| formula | symmetry | case | theory | result | expt. |
|---|---|---|---|---|---|
| GdTcO4I2 | I-4m2, #119 | - | r²SCAN+rVV10 | maximum magnetic moment on an individual atom 6.91 μ_B; net magnetization 0.00 T; energy advantage of parallel spin alignment over the best alternative arrangement -1 meV per magnetic atom | - |
| Sr2La2CoW2O12 | R-3m, #166 | - | r²SCAN+U | ρ 7.37 g cm⁻³; energy above the convex hull of competing phases 37 meV/atom | - |
| MoSi2P4 | P6_3/mmc, #194 | - | DD-r²SCANH with spin-orbit coupling | computed E_gap 1.12 eV | - |
| L12 TaRh3 | - | - | GGA-PBE | shear modulus 154.5 GPa; tensile modulus 388 GPa | - |
| lithium hexafluorophosphate (LiPF6) | P312, #149 | - | r²SCAN0 | computed E_gap 12.33 eV | - |
| magnesium manganese chloride (MgMnCl6) | R-3, #148 | - | GGA-PBE | formation energy per atom -1.16 eV/atom | - |
| AlB2-type tantalum diboride | - | spin polarisation off | GGA-PBE | formation energy per atom -0.65 eV/atom | TaB2 (P6/mmm): formation enthalpy -50 kcal/mol (298 K) |
| Cs2SrBrCl3 | Pnma, #62 | - | r²SCAN | ρ 3.16 g cm⁻³; energy above the convex hull of competing phases 12 meV/atom; cohesive energy of the solid 3.65 eV/atom | - |
| strontium chromium oxide (SrCr2O4) | P2_1/m, #11 | - | r²SCAN+U | average volume per atom 12.6 Å³ per atom | SrCr2O4 (Pmmn): volume 12.51 Å³/atom (diffraction) |
| TiFe2P2 | Pnma | - | r²SCAN | formation energy per atom -0.66 eV/atom | - |
| ZrTiFe2Sb2 | P-4m2 | double counting: fixed, kelvin: 600 | PBEsol+DMFT at 600 K with a fixed double counting, paramagnetic | gap in the paramagnetic DMFT spectral function 0.0 eV; correlation-induced mass enhancement calculated with DMFT 2.2; coefficient of the T-linear electronic heat capacity per formula unit in DMFT 66.4 mJ/(mol K²); largest persistent on-site moment along one axis in the paramagnetic DMFT solution 1.0 μ_B; largest unscreened (instantaneous) local moment along one axis within DMFT 1.88 μ_B | - |
| P8S19 | P1 | - | r²SCAN+D4 | computed E_gap 2.69 eV | - |
| K2AuOI | Pmma | - | r²SCAN | magnetic moment per atom 0.00 Bohr magnetons per atom | - |
| elpasolite CLYC | - | - | HSE | computed smallest direct gap 6.36 eV | band gap 7.5 eV (estimate from optical spectroscopy) |
| KNaPdF6 | P4/nmm | - | r²SCAN | ρ 3.22 g cm⁻³; energy above the convex hull of competing phases 21 meV/atom; cohesive energy of the solid 3.53 eV/atom | - |
| Na9Sr3Ni3MoF24 | P1 | - | r²SCAN | formation energy per atom -3.05 eV/atom | - |